DFT results

DFT-PBEsol gives PbCaZr2O6 (P4/mmm) a theoretical energy gap of 3.13 eV.
DFT-PBE predicts that the magnesium cadmium tin oxide MgCdSn<sub>2</sub>O<sub>6</sub> (#8) (-1% uniaxial strain along [100]) has a longest O bond length in the first coordination shell of 2.251 Å and a mean lateral strain ε<sub>lat</sub> of 0.336 %.
BKS (force field) gives alpha-quartz SiO2 (P3221) an isotropic shear modulus μ (Hill approximation) of 41.34 GPa, a modulus of elasticity (Hill average) of 92.68 GPa and an energy per atom referenced to the P41212 structure of -56.81 meV atom⁻¹. In the lab, SiO2 (P3221) shows a shear modulus of 44.3 GPa (295 K, Voigt-Reuss-Hill average of measured elastic constants) and a Young's modulus of 76 GPa (quartz, single crystal, whisker, along whisker axis).
DFT-PBE predicts that tetragonal CsPb2Br5 (I4/mcm) has a theoretical minimum direct band gap of 3.149 eV.
DFT-PBEsol predicts that SiSn (#164) has a calculated density of 4.606 g/cm3, an average nearest-neighbor distance ⟨d<sub>NN</sub>⟩ of 2.532 Å, a length of lattice vector a of 4.150 Å, a c of 7.097 Å and an average distance from the Sn site to its 4 nearest neighbors of 2.691 Å.
MACE-MPA-0+D3(BJ) (machine-learned potential) gives the scandium gallium aluminum oxide ScGa<sub>2</sub>AlO<sub>6</sub> (#146) a single-crystal elastic constant C44 of 82.07 GPa, a Hill-averaged Poisson ratio of 0.299, a polycrystalline longitudinal sound velocity of 7.809 km/s, a S-wave velocity of the polycrystalline material of 4.179 km/s and a Θ<sub>D</sub> (elastic) of 646.8 K.
MACE-MPA-0 (machine-learned potential) predicts that Ti2NbVN4 (R3m) has an isotropic shear modulus μ (Hill approximation) of 124.0 GPa, a modulus of elasticity (Hill average) of 320.0 GPa, a single-crystal elastic constant C11 of 411.7 GPa, a single-crystal elastic constant C12 of 153.5 GPa, a single-crystal elastic constant C13 of 199.6 GPa and a single-crystal elastic constant C33 of 355.0 GPa.
PET-MAD-S 1.6 (machine-learned potential) gives C<sub>2</sub>HfSi (#156) a volume per atom of 13.1 Å³ per atom.
DFT-PBEsol gives the cobalt gallium germanide Co<sub>4</sub>GaGe<sub>3</sub> (#146) (-2% biaxial strain in the (11-20) plane) a mean density of states in a window of roughly ±0.2 eV centred on E<sub>F</sub> of 0.699 states/eV per atom, a spin polarization ratio near the Fermi energy of -44.62 %, a max. atomic spin moment m<sub>s</sub> of 0.256 μB and an average in-plane stress (σ<sub>xx</sub> + σ<sub>yy</sub>)/2 (tensile > 0) of -6.800 GPa.
optB88-vdW gives the cesium manganese iron sulfide Cs<sub>2</sub>MnFeS<sub>4</sub> (#44) (-3% biaxial strain in the (001) plane, other dimensions held) (remark: not the ground state; doubtful) a mean density of states in a window of roughly ±0.2 eV centred on E<sub>F</sub> of 0.304 states/eV per atom and a spin polarization ratio near the Fermi energy of 2.28 %.
DFT-r2SCAN predicts that CGePb<sub>2</sub> (#115) has a mean density of states in a window of roughly ±0.2 eV centred on E<sub>F</sub> of 0.274 states/eV per atom.
MACE-MPA-0 (machine-learned potential) predicts that AgSbOS (P3m1) (remark: without LO-TO splitting) has a highest phonon wavenumber at q = 0 (without LO–TO splitting) of 730 cm^-1.
DFT-PBEsol gives MgPbSSe (#160) a heat of formation of -0.98 eV per atom.
DFT-PBEsol gives SmCo₂Al₃ (P6/mmm) ((0001)-plane biaxial strain: +0.5%) a max. atomic spin moment m<sub>s</sub> of 5.387 μB and an average in-plane stress (σ<sub>xx</sub> + σ<sub>yy</sub>)/2 (tensile > 0) of 0.714 GPa.
GW (G0W0 from PBE) gives gallium phosphide a theoretical minimum direct band gap of 2.659 eV. In experiments on GaP (F-43m), the smallest direct gap is 2.9 eV (extrapolated to 0 K, photoconductivity).
RPBE gives CsCl-type MnZn (-1.6% biaxial strain in the (001) plane) a magnetic moment of 0.00 Bohr magnetons per atom.
DFT-HSE06 gives zinc-blende GaN (F-43m) a theoretical energy gap of 2.84 eV. In the lab, it shows a band gap of 3.3 eV (zincblende, low temperature).
DFT-PBE predicts that yttrium tantalate (#115) has a volume per atom of 11.6 Å³ per atom. As measured, YTaO4 (P2/c) has a volume of 12.25 Å³/atom (diffraction).
DFT-PBEsol gives SrAgNiP2 (I-4m2) a heat of formation of -0.57 eV per atom.
DFT-PBE predicts that the thulium cobalt arsenide Tm<sub>2</sub>Co<sub>12</sub>As<sub>7</sub> (#174) has a volume per atom of 13.3 Å³ per atom.
DFT-PBEsol gives the yttrium scandium aluminum nitride YScAlN<sub>3</sub> (#12) (remark: doubtful: the gap is so narrow that the bands may be inverted) an average electron effective mass of 0.18 m_0.
DFT-PBE predicts that BiFeMoP (#156) has a density of states at the Fermi energy of 1.032 states/eV per atom, a Fermi velocity averaged over the Fermi surface of 2.214 10⁵ m/s, a spin polarization ratio near the Fermi energy of -46.76 % and a max. atomic spin moment m<sub>s</sub> of 1.222 μB.
DFT-r2SCAN predicts that a free-standing 2D crystal of tungsten molybdenum oxide WMo<sub>3</sub>O<sub>12</sub> (+2% biaxial strain in its plane) has an average electron effective mass of 0.77 m_0.
HSE06@PBE gives zirconia (#60) a theoretical minimum direct band gap of 5.808 eV. Measurements on ZrO2 (monoclinic, P21/c) find a smallest direct gap of 5.3 eV (electron energy loss spectroscopy).
DFT-r2SCAN predicts that As<sub>2</sub>Mg<sub>3</sub>O<sub>2</sub>Pb<sub>2</sub> (#139) has a volume per atom of 18.5 Å³ per atom.
DFT (LDA) gives ClMg<sub>2</sub>P (#160) (remark: doubtful: the gap is so narrow that the bands may be crossed or inverted) a theoretical energy gap of 0.06 eV.
DFT-PBE gives the yttrium lutetium oxide YLuO<sub>3</sub> (#156) (+1.2% biaxial strain in the (0001) plane) a min. optical phonon freq. at Γ (imag. as negative) of 116.0 cm^-1, an ε<sub>∞</sub> (isotropic average) of 4.373, a static refractive index n(0) averaged over directions of 2.091 and a birefringence (n<sub>e</sub> − n<sub>o</sub>) of -0.031.
PBE+U predicts that intermetallic GdRuAl<sub>3</sub> (#221) has a heat of formation of -0.55 eV per atom.
EAM (force field) gives intermetallic Fe<sub>8</sub>Co<sub>7</sub>Ni (#123) (-2% biaxial strain in the (001) plane) a ΔE vs. the undeformed cell of 3.219 meV atom⁻¹ and an average in-plane stress (σ<sub>xx</sub> + σ<sub>yy</sub>)/2 (tensile > 0) of -2.198 GPa.
DFT-PBEsol predicts that B2 rhodium aluminide (#221) has a single-crystal elastic constant C44 of 120.3 GPa, a Hill-averaged Poisson ratio of 0.298, a polycrystalline longitudinal sound velocity of 6.461 km/s, a S-wave velocity of the polycrystalline material of 3.465 km/s and a Θ<sub>D</sub> (elastic) of 486.7 K.
revPBE predicts that ditantalum silicide (#140) has a mean density of states in a window of roughly ±0.2 eV centred on E<sub>F</sub> of 0.543 states/eV per atom.
DFT-PBE predicts that aluminum has a mean density of states in a window of roughly ±0.2 eV centred on E<sub>F</sub> of 0.382 states/eV per atom and a Fermi velocity averaged over the Fermi surface of 14.81 10⁵ m/s.